DFT results

r2SCAN run on α-quartz-type GaAsO4 (P3121) finished: volume = 13.8 Å³/atom; vs experiment: volume 13.61 Å³/atom (173 K, diffraction)
r2SCAN run on Hf2NiGa3 (Cm) finished: volume = 16.1 Å³/atom
r2SCAN run on La2AlGe6 (P-3m1), spin polarisation off finished: volume = 21.3 Å³/atom
r²SCAN+rVV10 run on Ba2CaP2 (P21/c) finished: volume = 33.1 Å³/atom
r²SCAN+rVV10 run on Nb6FeAl (Pm-3) finished: volume = 16.8 Å³/atom
r2SCAN run on CuZn3 (P63/mmc) finished: volume = 13.1 Å³/atom
r2SCAN run on ZrNiGe (Pnma) finished: volume = 15.5 Å³/atom
r2SCAN run on Co3InSn2 (P6/mmm) finished: volume = 17.2 Å³/atom
r2SCAN run on KBaHg6 (Amm2) finished: volume = 30.1 Å³/atom
r2SCAN run on ScTi4N5 (C2/m) finished: volume = 9.8 Å³/atom
r2SCAN run on ZrNb7 (R-3m) finished: volume = 18.6 Å³/atom
r2SCAN run on Sc10Pb4N3 (I4/mmm) finished: volume = 19.1 Å³/atom
r²SCAN+rVV10 run on orthorhombic BaGe2 finished: volume = 29.9 Å³/atom; vs experiment: BaGe2 (I41/amd): volume 27.93 Å³/atom (diffraction)
r2SCAN run on BaWN3 (P21/c) finished: volume = 16.8 Å³/atom
r2SCAN run on Ni2ScSbO6 (R3) finished: volume = 10.8 Å³/atom
r2SCAN run on Sr6CaH12 (R-3) finished: volume = 18.0 Å³/atom
r2SCAN run on Ti2B (I4/mcm) finished: volume = 12.6 Å³/atom
r2SCAN run on Hf5O2 (C2/c) finished: volume = 16.3 Å³/atom
r2SCAN run on ordered Mn3Ge0.5Si0.5 (P-6m2) finished: volume = 13.1 Å³/atom
r2SCAN run on AlTaO4 (Pbcn) finished: volume = 10.0 Å³/atom; vs experiment: volume 10.06 Å³/atom (diffraction)
r2SCAN run on B2 TiCo (Pm-3m), no spin finished: volume = 12.8 Å³/atom
r²SCAN+rVV10 run on ecandrewsite (ZnTiO3) finished: volume = 10.2 Å³/atom
r2SCAN run on MnCo3Ge2 (P-3m1) finished: volume = 11.7 Å³/atom
r2SCAN run on TiAl2 (Pnma) finished: volume = 15.8 Å³/atom; vs experiment: TiAl2 (Cmmm): volume 16.09 Å³/atom (diffraction)
r2SCAN run on MgAl3 (Pm-3m) finished: volume = 17.3 Å³/atom
r²SCAN+rVV10 run on chalcopyrite MgSiAs2 (I-42d) finished: volume = 23.2 Å³/atom
r2SCAN run on cementite-type Co3C finished: volume = 9.0 Å³/atom
r2SCAN run on CaLa2Bi2 (Pnma) finished: volume = 36.5 Å³/atom
r2SCAN run on ZrCoZn (Imma) finished: volume = 15.3 Å³/atom
r²SCAN+rVV10 run on CuZn2AlSe4 (I-42m) finished: volume = 21.9 Å³/atom
r2SCAN run on Ti5Nb2 (C2/c) finished: volume = 17.6 Å³/atom
r2SCAN run on Pr3NiTe (Cmcm) finished: volume = 31.5 Å³/atom